When LaAuGa6 (P4/mmm) (+2% biaxial strain in the (100) plane) is calculated with PET-OMat-S (machine-learned potential), the strain energy E_s is 3.717 meV atom⁻¹ and the ⟨σ_∥⟩ (tension positive) is 1.445 GPa. When Na₂LaBiTeS₃ (Pm, no. 6) (uniaxial strain ε = +1% along [001]) is calculated with r²SCAN, the longest center-to-vertex distance in the Bi coordination polyhedron is 3.056 Å and the mean transverse normal strain is -0.320 %. When the V-Rh compound VRh₃ (R-3m, no. 166) is calculated with revTPSS, the electronic DOS in a window of about ±0.4 eV centered on the Fermi energy is 0.722 states/eV per atom. When Sr₂SnSiGe (Pm, no. 6) is calculated with RPA@r2SCAN, the formation enthalpy is -0.51 eV per atom. We ran PBEsol+D4 on Rb₆OTe₂ (P-3m1, no. 164) (at the lattice parameters of Cs₆OTe₂) and found that its average electronic part of the relative permittivity is 4.170 and its directionally averaged long-wavelength refractive index is 2.042. When the Eu-Bi compound Eu₃Bi₂ (P-3m1, no. 164) is calculated with HSE, the lowest ω_opt(Γ) (< 0 if imaginary) is 51.35 1/cm. We ran r2SCAN+SOC on the Ni-Al compound NiAl (Pmmn, no. 59) and found that its atomic volume is 12.2 Å³ per atom. In experiments on NiAl (Pm-3m), the volume is 11.96 Å³/atom (diffraction). When Cr2AlB (P63/mmc) (-1.6% uniaxial strain along [11-20]) is calculated with HSE, the lowest ω_opt(Γ) (< 0 if imaginary) is 138.9 1/cm. We ran MS-B86bl on the V-Ru compound V₂Ru (P-3m1, no. 164) and found that its electronic DOS in a window of about ±0.2 eV centered on the Fermi energy is 0.529 states/eV per atom. We ran GGA-PBEsol on the Sc-Ag-Al-Ga compound Sc₄Ag₄Al₃Ga (Imm2, no. 44) and found that its atomic volume is 18.2 Å³ per atom. When the Ti-Nb-Cu compound Ti₃NbCu₂ (P4/mmm, no. 123) (at the lattice parameters of Ti₃NbPd₂) is calculated with DFT-LDA, the net spin moment is 0.12 Bohr magnetons per atom. We ran PBEsol+DMFT on the titanium nickel carbide TiNiC (P-62m, no. 189) and found that its largest lasting magnetic moment of any d shell in the paramagnetic regime is 0.067 μB, its largest instantaneous d-electron local moment is 1.560 μB and its quasiparticle mass enhancement factor m*/m_b is 1.197.